| compound | symmetry | system | functional | V/N [Å³ per atom] | measured |
|---|---|---|---|---|---|
| ZrRe | R-3m, no. 166 | non-spin-polarized | r2SCAN meta-GGA | 18.6 | - |
| Fe3NbN4 | Pm-3m, no. 221 | - | r2SCAN meta-GGA | 9.8 | - |
| Cs2KAgCl6 | Fm-3m, no. 225 | - | r²SCAN+rVV10 | 31.2 | - |
| CaBiBr2 | P-3m1 | - | r²SCAN+rVV10 | 34.5 | - |
| Zr6Ta2Mo2C9 | R-3m | - | r2SCAN meta-GGA | 12.5 | - |
| TiRuP | Pnma, no. 62 | - | r2SCAN meta-GGA | 13.7 | - |
| BiAlIrO6 | P-31c, no. 163 | - | r2SCAN meta-GGA | 12.1 | - |
| Cs4SnBr6 | R-3c | - | r²SCAN+rVV10 | 41.5 | - |
| KNa5O3 | P-3m1, no. 164 | - | r2SCAN meta-GGA | 15.3 | - |
| CsScF4 | P4/mmm, no. 123 | - | DFT (PBE) | 19.5 | - |
| Co5Be4P | R-3m, no. 166 | - | r2SCAN meta-GGA | 8.7 | - |
| K2Cd2O3 | P21/c, no. 14 | - | r2SCAN meta-GGA | 18.2 | volume 18.24 Å³/atom (diffraction) |